First-principles data

Crystal & Space group & System & Method & Result & experiment \\
\hline
9R-barium metasilicate & - & - & DFT-r2SCAN & energy of formation -2.99 eV per atom & BaSiO3 (P212121): formation enthalpy -1620.5 kJ/mol (298 K) \\
Ac1 Bi2 I1 O4 & P4/mmm & - & DD-r²SCANH with spin-orbit coupling & excess of the least direct gap over the band gap by DD-r2SCANH 0.18 eV & - \\
Mn5Si3-type Zr$_{5}$Si$_{3}$ & - & - & DFT-r2SCAN & theoretical band gap 0.00 eV & band gap 0 eV (a metal, no gap) \\
C15 SrIr$_{2}$ & - & - & DFT-r2SCAN & largest atomic moment 0.26 μB; magnetisation 0.10 T; size of the spin polarisation at Fermi level 4 %; lead of parallel spins over the best other order 6 meV per magnetic atom & - \\
C1 In2 O5 & Cm & - & QSGW & least direct gap by QSGW 5.36 eV & - \\
cadmium dibromide & R-3m & - & HSE06+D3 & theoretical least direct gap 4.09 eV; density 5.37 g/cm³ & CdBr2 (hexagonal): density 5.19 g/cm³ (298 K) \\
0.5 µm AlIn$_{3}$As$_{4}$ film with a doping density of 1 × 10^15 cm^-3 & - & - & diode avalanche simulation with ionisation coefficients from HSE06-matched PBE bands and PBE phonons & breakdown voltage 18.8 V & - \\
B19 WIr & Pmma & - & DFT-r2SCAN & net moment 0.00 μB per atom & - \\
Ba1 N3 Th2 & P-3m1 & - & DFT-r2SCAN & theoretical band gap 0.00 eV & - \\
K2 O2 Pd1 (012) surface & Immm & - & r²SCAN+rVV10 & surface energy 0.82 J/m² & - \\
Ta1 Tc1 & Pm-3m & - & DFT-PBE & volume 16.2 Å³ per atom & volume 15.96 Å³/atom (diffraction) \\
diffused Ge junction (initial layer: 60 nm, P 1×10²⁰/cm³, substrate doping: Ga 1×10¹⁶/cm³, anneal: 0.3 s at 750 °C) & - & - & VASP (LDA) & active dopant at the surface 5.64 10¹⁹ cm⁻³ & - \\
Ru1 Sc1 Si1 (101) surface & Pnma & - & DFT-r2SCAN & surface energy 1.53 J/m² & - \\
Ag1 I2 Li1 & I4$_{1}$/amd & - & r²SCAN+rVV10 & net moment 0.00 μB per atom & - \\
La1 Rh1 Si3 & I4mm & - & DFT-r2SCAN & density 6.01 g/cm³; energy above competing phases -58 meV/atom; cohesive energy 5.54 eV/atom; states at Fermi level 0.36 per eV per atom & - \\
Au2 Pa1 Pb1 & Fm-3m & - & DFT-r2SCAN & density 15.06 g/cm³; energy above competing phases 110 meV/atom; cohesive energy 4.34 eV/atom; states at Fermi level 0.62 per eV per atom & - \\
ThCr2Si2-type YIr$_{2}$Si$_{2}$ & - & - & DFT-r2SCAN & energy of formation -1.18 eV per atom & - \\
Cu1 Ge1 I3 & P3m1 & - & r²SCAN+rVV10 & volume 32.0 Å³ per atom & - \\
calcite-type indium(III) borate & - & - & DFT-r2SCAN & volume 10.5 Å³ per atom & volume 10.36 Å³/atom (296 K, diffraction) \\
hexagonal dicerium trioxide & - & - & DFT-r2SCAN & theoretical least direct gap 0.58 eV & band gap 2.4 eV \\
Ge2 Ru5 Ti1 V2 & R-3m & - & DFT-r2SCAN & largest atomic moment 0.81 μB; magnetisation 0.00 T; size of the spin polarisation at Fermi level 0.0 %; lead of parallel spins over the best other order -26.7 meV per magnetic atom & - \\
Ca1 Li2 O2 & P-3m1 & - & DFT-r2SCAN & volume 10.4 Å³ per atom & - \\
Na-doped ZnTe (10^20.2 cm⁻³) grown at 700 °C with an anion share of 0.1 & - & - & VASP (PBEsol with hybrid band edges) & log10 of the holes per cm³ 15.48; acceptor level 0.0447 eV; log10 of the compensating charge per cm³ 18.89; supersaturation 0.284 eV & - \\
NiCuAl2 & Fm-3m & interstitial H & DFT-PBE & binding energy of one added H atom -1.03 eV; volume that one added H atom takes up 3.5 Å³; change of the cell's net moment with one H atom added 0.00 μB & - \\
At1 N1 Th1 (001) surface & P4/nmm & - & band alignment in G0W0 (on r²SCAN's bands) & ionisation energy by G0W0 at the most stable face 6.60 eV & - \\
Te3 Th1 Y2 & Immm & - & r²SCAN+rVV10 & volume 29.7 Å³ per atom & - \\
Al2O3: α-Al2O3 with 1 O and 4 H added, in charge state +2, structure 5a8e58 & - & - & DFT-r2SCAN & energy from the start -1.63 eV & - \\
dilute solid solution of scandium in aluminum at 550 °C & - & - & our DFT code (LDA) & exchange barrier 0.808 eV; attempt frequency 6.40 THz; activation energy of the solute's diffusion 1.64 eV; log10 of the solute's D in cm²/s -11.57 & - \\
Ni3 Sb1 (001) surface & Pmmn & - & learned potential, on a structure that it relaxed and DFT didn't & adsorption energy of C by a learned potential, which relaxed the structure 2.02 eV; adsorption energy of O by a learned potential, which relaxed the structure 0.60 eV; adsorption energy of C less that of O by a learned potential, which relaxed the structure 1.41 eV & - \\
AcIr2B2 & P6222 & (10-10) surface & DFT-PBE & surface energy 1.14 J/m² & - \\
Cs2Pt3Ge4 & Ibam & - & r²SCAN+rVV10 & volume 26.6 Å³ per atom & - \\
yttrium dialuminide & Fd-3m & - & DFT-r2SCAN & density 3.92 g/cm³; energy above competing phases -93 meV/atom; cohesive energy 4.36 eV/atom; states at Fermi level 0.58 per eV per atom & density 3.933 g/cm³ (X-ray density) \\